optB86b-vdW run on Nb3WSn2 [Amm2] finished: density of states within about 0.2 eV of the Fermi level = 0.536 states/eV per atom
PET-OMat-S (machine-learned potential) run on Sc2HfPd [P4/mmm] finished: formation energy = -0.40 eV per atom
DFT (r2SCAN) run on hexagonal Hf₂Al [P6₃/mmc, hexagonal] finished: volume = 19.7 Å³ per atom
DFT-PBEsol run on RhAsSe [P213], at 10 GPa finished: lowest optical phonon at the zone centre (negative if imaginary) = 127.5 cm⁻¹
hybrid DFT (HSE06) run on cubic MgScZnNi [F4̄3m, cubic] finished: density of states within about 0.2 eV of the Fermi level = 0.499 states/eV per atom, mean Fermi velocity = 6.634 10⁵ m/s, shear modulus (Hill average) = 40.89 GPa, Young's modulus (Hill average) = 105.6 GPa, elastic constant C11 = 118.6 GPa, elastic constant C12 = 67.16 GPa
DFT-PBEsol run on hexagonal Zr₃CoNi₂Al₃ [P6̄2m, hexagonal] finished: formation energy = -0.63 eV per atom
WC run on rhombohedral ordered AlP₀.₈Sb₀.₂ [R3m, rhombohedral] (remark: doubtful: it includes the strain energy of another functional's geometry) finished: formation energy = -0.46 eV per atom
r²SCAN+D3(BJ) run on wurtzite indium(III) nitride, strained +4.5% in shear between [11̄00] and [0001] (remark: doubtful: the gap is so narrow that the bands may be crossed or inverted) finished: theoretical smallest direct gap = 0.066 eV; vs measured: unstrained InN (P63mc): band gap = 0.7 eV (photoluminescence)
hybrid DFT (HSE06) run on tetragonal HfTi₂Al₄ [I4/mmm, tetragonal] finished: lowest optical phonon at the zone centre (negative if imaginary) = 103.1 cm⁻¹
DFT (r2SCAN) run on monoclinic Na₂Ga₂S₂TeSe [Pm, monoclinic] finished: hole mass (harmonic mean over directions) = 0.657 m_e
DD-r²SCANH run on monoclinic Lu₄Si₃GeO₁₄ [Pm, monoclinic] finished: theoretical smallest direct gap = 8.010 eV
SevenNet-l3i5 (machine-learned potential) run on monoclinic Cs₃KAuI₂Cl [Pm, monoclinic] (remark: without LO-TO splitting) finished: highest zone-center phonon = 104 cm⁻¹
DFT-PBEsol run on Ti2Si2O7 [C2/m] finished: volume = 10.9 Å³ per atom
hybrid DFT (HSE06) run on trigonal LaAgCdAs₂ [P3m1, trigonal] finished: formation energy = -0.85 eV per atom
r²SCAN+rVV10 run on cubic NaAg₃ZrS₄ [P4̄3m, cubic] finished: electron effective mass = 0.34 electron masses
DFT (LDA) run on Ta2WSiC4 [P3m1], -1.6% biaxial strain in the (0001) plane finished: theoretical band gap = 0.00 eV
DFT-PBEsol run on orthorhombic ordered AlP₀.₆As₀.₄ [Imm2, orthorhombic] finished: bulk modulus = 81 GPa
MS-PBEl run on B20 PtAl [P2₁3, cubic] finished: volume = 14.5 Å³ per atom
TM run on hexagonal Ta₄GaSiN₂ [P6̄m2, hexagonal] finished: density of states within about 0.2 eV of the Fermi level = 0.383 states/eV per atom
r²SCAN+SOC run on monoclinic Ga₃P₂Sb [Cm, monoclinic] (remark: doubtful: it includes the strain energy of another functional's geometry) finished: formation energy = -0.36 eV per atom
HSE12s run on monoclinic MgPb₂I₆ [C2/m, monoclinic], +3% uniaxial deformation along [010], cell otherwise fixed finished: theoretical band gap = 3.15 eV
hybrid DFT (HSE06) run on orthorhombic CdBe₃Te₄ [Pmm2, orthorhombic] finished: electron effective mass = 0.44 electron masses
DD-RSH-CAM run on orthorhombic HfSnO₄ [Cmmm, orthorhombic] finished: theoretical smallest direct gap = 5.548 eV
DFT-PBEsol run on trigonal ordered Mg₀.₅Hg₀.₅Te [P3m1, trigonal] (remark: doubtful: the gap is so narrow that the bands may be inverted) finished: electron effective mass = 0.04 electron masses
WC run on 3R-copper indium oxide finished: lowest optical phonon at the zone centre (negative if imaginary) = 116.8 cm⁻¹
r²SCAN+D3(BJ) run on orthorhombic TiGeSi₂O₈ [Immm, orthorhombic], +0.8% (001) biaxial strain finished: volume = 8.9 Å³ per atom
DFT (r2SCAN) run on tetragonal Na₂LiSbSe₄ [I4̄, tetragonal] finished: volume = 27.7 Å³ per atom
DD-RSH-CAM run on trigonal ordered Ga₀.₆₂₅Sc₀.₃₇₅N [P3m1, trigonal], in the unit cell of Ga₅Al₃N₈ finished: theoretical smallest direct gap = 4.698 eV
DFT-PBEsol run on monoclinic La₄N₂Te₃ [C2/c, monoclinic], in the unit cell of La₄N₂Se₃ finished: lowest optical phonon at the zone centre (negative if imaginary) = 61.82 cm⁻¹
M06-2X run on trigonal ordered AlAs₀.₅Sb₀.₅ [P3m1, trigonal], P = 1.5 GPa finished: theoretical smallest direct gap = 3.064 eV
MS-PBEl run on tetragonal Cr₄IrRh₃ [I4/mmm, tetragonal] finished: volume = 12.6 Å³ per atom
DFT-PBEsol run on L12 trinickel silicide, strained +6.75% in shear between [110] and [001] finished: theoretical band gap = 0.00 eV; vs measured: unstrained Ni3Si (Pm-3m): band gap = 0 eV (metallic, no gap)